Calculated properties

Calculations on EuAuGe (space group P-6m2) with DFT (PBEsol) yield a lowest optical phonon at the zone centre (negative if imaginary) of 87.72 cm⁻¹.
With MACE-MPA-0+D3(BJ) (machine-learned potential), we obtain for Lu2InBiO6 (space group R3) (remark: without LO-TO splitting) a highest zone-center phonon frequency of 598 cm⁻¹.
Calculations on V3Mn2Fe (space group P4/mmm) with DFT-LDA (remark: doubtful: it includes the strain energy of another functional's geometry) yield a formation energy of -0.3 eV per atom.
Calculations on Hf2ZrTi6CN2 (space group Cm) with PET-OMat-S (machine-learned potential) yield a volume of 15 Å³ per atom.
With DFT (r2SCAN), we obtain for SnGe2S6 (space group C2/c) a mean distance from the S site to its 2 nearest neighbours of 2.292 Å.
Calculations on Li2CdI4 (space group Cmmm) with DFT (PBEsol) yield a volume of 30 Å³ per atom.
Calculations on CuAgGe4P6 (space group Cm) with AM05 yield a density of states within about 0.4 eV of the Fermi level of 0.137 states/eV per atom.
Experiment gives LiInS2 (Pna21) a band gap of 3.56 eV (295 K, optical transmittance). Calculations on chalcopyrite LiInS2 with HISS yield a calculated band gap of 3.8 eV.
Calculations on CsCaSbCl6 (space group P312) with DFT (PBEsol) yield a calculated smallest direct gap of 3.537 eV.
Calculations on NbVO5 (space group Pmn21) (+0.8% biaxial strain in the (001) plane) with PET-MAD-S 1.6 (machine-learned potential) yield an energy relative to the unstrained cell of 0.751 meV/atom and a mean in-plane stress, positive in tension of 1.105 GPa.
With DFT (r2SCAN), we obtain for Mn2Ru4Al3In3 (space group I4/mmm) (on the lattice of Mn2Fe4Al3In3) a lowest optical phonon at the zone centre (negative if imaginary) of 76.17 cm⁻¹.
Calculations on ScCa2BiO6 (space group R3) with DFT (PBEsol) yield a formation energy of -2.5 eV per atom.
Measurements on unstrained PbTe (rocksalt, Fm-3m) find a smallest direct gap of 0.32 eV (300 K, direct). Calculations on PbTe (space group P63/mmc) (+1.6% uniaxial strain along [11-20], other dimensions held) with hybrid DFT (HSE06) yield a calculated smallest direct gap of 0.512 eV, an energy relative to the unstrained cell of 1.550 meV/atom and a uniaxial stress, positive in tension of 0.876 GPa.
Calculations on BeCd3S2Te2 (space group R3m) with PET-OMat-S (machine-learned potential) yield a formation energy of -0.5 eV per atom.
Calculations on InY4Ga3 (space group P4/mmm) with PET-OMat-S (machine-learned potential) yield an elastic constant C44 of 49.24 GPa, a Poisson's ratio (Hill average) of 0.343, a longitudinal speed of sound in a polycrystal of 3.940 km/s, a transverse speed of sound in a polycrystal of 1.927 km/s and an elastic Debye temperature of 223.9 K.
Calculations on LiPbAs (space group P4/nmm) with mBEEF (remark: doubtful: the gap is so narrow that the bands may be inverted) yield a mean electron effective mass of 0.14 electron masses.
Experiment gives BN (hexagonal (layered), P63/mmc) a smallest direct gap of 6.42 eV (film, 300 K, photocurrent excitation spectroscopy). With ωB97X, we obtain for zinc-blende BN (+2% uniaxial strain along [001]) a calculated smallest direct gap of 15.66 eV.
Calculations on L12 Pt3In (space group Pm-3m) with hybrid DFT (HSE06) yield a formation energy of -0.5 eV per atom.
Calculations on Ti3Ir2NiZn3 (space group P-62m) with optPBE-vdW yield a calculated band gap of 0.0 eV.
With SevenNet-l3i5 (machine-learned potential), we obtain for BaSrPdAg (space group Amm2) a volume of 32 Å³ per atom.
With DFT (PBEsol), we obtain for Be2HgZn3Te6 (space group P3m1) a hole mass (harmonic mean over directions) of 0.255 m_e, a shear modulus (Hill average) of 24.19 GPa, a Young's modulus (Hill average) of 62.64 GPa, an elastic constant C11 of 82.07 GPa and an elastic constant C12 of 34.63 GPa.
With r2SCAN+SOC, we obtain for TaNbSi3C5 (space group P3m1) (at 4.5 GPa) a calculated band gap of 0.0 eV.
Calculations on In2Ga3N2As3 (space group Imm2) with DFT (PBEsol) yield a volume of 19 Å³ per atom.
With hybrid DFT (HSE06), we obtain for Al3InS6 (space group R3) a calculated band gap of 3.2 eV.